Rb2Te3 [Pnma] | HSE06 | calculated least direct gap 1.63 eV
Na2Zr(OH)6 [P-3] | HSE06 | calculated least direct gap 6.91 eV | calculated band gap with spin-orbit coupling 6.89 eV
cubic CdTe | HSE06 | calculated least direct gap 1.51 eV | calculated band gap with spin-orbit coupling 1.21 eV; vs measured: band gap = 1.5 eV (sphalerite, at Γ), band gap = 1.45 eV (298 K)
Zn2TeS [Cm] | HSE06 | calculated least direct gap 2.04 eV | density 4.99 g/cm³ | energy above competing phases 49 meV/atom
MgHgCd2S4 [I-42m] | HSE06 | calculated least direct gap 2.21 eV
AgMg2InTe4 [I-42m] | HSE06 | calculated least direct gap 2.06 eV
Tl2MgCl4 [Cmce] | HSE06 | calculated least direct gap 5.00 eV | calculated band gap with spin-orbit coupling 4.56 eV
Li2BeI4 [Pnma] | HSE06 | calculated least direct gap 5.05 eV | calculated band gap with spin-orbit coupling 4.68 eV
α-SrCN2 | HSE06 | calculated least direct gap 5.48 eV
Ca2La2MgTi3O12 [P1] | HSE06 | calculated least direct gap 3.97 eV | calculated band gap with spin-orbit coupling 3.95 eV | density 5.10 g/cm³ | energy above competing phases 14 meV/atom
AgHgSI [P2_12_12_1] | HSE06 | calculated least direct gap 2.48 eV | calculated band gap with spin-orbit coupling 2.38 eV
AlTa2O6 [Cmmm], no spin | HSE06 | calculated least direct gap 1.36 eV | density 8.36 g/cm³
Ba2AgInO4 [P4/mmm] | HSE06 | calculated least direct gap 3.20 eV
InSnS3 [P-31m] | HSE06 | calculated least direct gap 1.85 eV
Y2CuGe4O12 [P-1] | r2SCAN+U | calculated least direct gap 2.89 eV
ScInN2 [Pmc21] | HSE06 | calculated least direct gap 3.25 eV | calculated band gap with spin-orbit coupling 2.77 eV
Tb(SH)S [P2_1/m] | HSE06 (remark: 4f levels left out) | calculated least direct gap 3.02 eV
chalcopyrite MgSnAs2 | HSE06 | calculated least direct gap 1.24 eV | calculated band gap with spin-orbit coupling 1.16 eV
SrSnO2 [Pmmn] | HSE06 | calculated least direct gap 1.89 eV
TiMo(PO4)3 [R3c] | HSE06 | calculated least direct gap 1.55 eV
CsYHgSe3 [Cmcm] | HSEsol | calculated least direct gap 2.31 eV | calculated band gap with spin-orbit coupling 2.20 eV | density 5.96 g/cm³ | energy above competing phases -18 meV/atom; vs measured: band gap = 2.54 eV (single crystal, (001) face, single-crystal optical absorption), density = 5.954 g/cm³ (orthorhombic, single crystal, 153 K, calculated from X-ray cell)
MgMnTi2O6 [R3] | r2SCAN+U | calculated least direct gap 2.58 eV
Nd6TaO12 [P-1] | HSE06 (remark: 4f levels left out) | calculated least direct gap 1.81 eV
Rb2SiS3 [C2/m] | HSE06 | calculated least direct gap 3.99 eV | calculated band gap with spin-orbit coupling 3.91 eV